Within r2SCAN, GaTi<sub>6</sub>BSb (P-6, #174) is found to have a density of states within about 0.2 eV of the Fermi level of 0.602 states/eV per atom.
SnTiS<sub>2</sub>Se<sub>2</sub> (C2/m, #12) (ε_[010] = +2%, uniaxial) was studied in vdW-DF, where its density of states within about 0.2 eV of the Fermi level equals 0.308 states/eV per atom, its energy relative to the unstrained cell equals 2.281 meV/atom and its uniaxial stress, positive in tension equals 1.451 GPa.
Within r2SCAN, dhcp palladium (P6<sub>3</sub>/mmc, #194) (+3% equibiaxial strain in (0001), other strain components zero) is found to have a density of states within about 0.2 eV of the Fermi level of 2.314 states/eV per atom and a mean Fermi velocity of 2.072 10⁵ m/s.
manganese aluminium boride MAB phase was studied in PBE, where its density of states within about 0.2 eV of the Fermi level equals 0.504 states/eV per atom, its spin polarisation near the Fermi level equals 32.36 % and its largest spin moment on one atom equals 0.404 μB. Experimentally, Mn2AlB2 (Cmmm) has an ordered moment of 0.71 μB (for Mn, 1.6 K, neutron powder diffraction).
Within PBE, V<sub>2</sub>TaN<sub>3</sub> (I4/mmm, #139) is found to have a density of states within about 0.2 eV of the Fermi level of 0.743 states/eV per atom.
Within PBE, NiCoGeSi (Pm, #6) is found to have a density of states within about 0.2 eV of the Fermi level of 0.381 states/eV per atom.
CuNiZr (P-62m, #189) was studied in LDA, where its density of states within about 0.2 eV of the Fermi level equals 0.743 states/eV per atom.
Within r2SCAN, PbCdLi<sub>2</sub> (Fm-3m, #225) is found to have a density of states within about 0.2 eV of the Fermi level of 0.322 states/eV per atom.
NiPdGeSi (Pmm2, #25) was studied in PBEsol, where its density of states within about 0.2 eV of the Fermi level equals 0.290 states/eV per atom and its mean Fermi velocity equals 6.492 10⁵ m/s.
Within BLYP, CuNi<sub>3</sub> (Cmmm, #65) is found to have a density of states within about 0.2 eV of the Fermi level of 1.279 states/eV per atom, a mean Fermi velocity of 2.735 10⁵ m/s, a spin polarisation near the Fermi level of -67.38 % and a largest spin moment on one atom of 0.585 μB.
Within r2SCAN, hcp Cd (P63/mmc) (-4.5% biaxial strain in the (10-10) plane) (remark: doubtful) is found to have a density of states within about 0.2 eV of the Fermi level of 0.324 states/eV per atom, a mean Fermi velocity of 12.74 10⁵ m/s, an energy relative to the unstrained cell of 22.89 meV/atom and a mean in-plane stress, positive in tension of -2.381 GPa.
Sn<sub>8</sub>AuSb (C222, #21) (biaxial ε<sub>∥</sub> = +3%, (100) plane) was studied in PBEsol (remark: doubtful), where its density of states within about 0.2 eV of the Fermi level equals 0.527 states/eV per atom.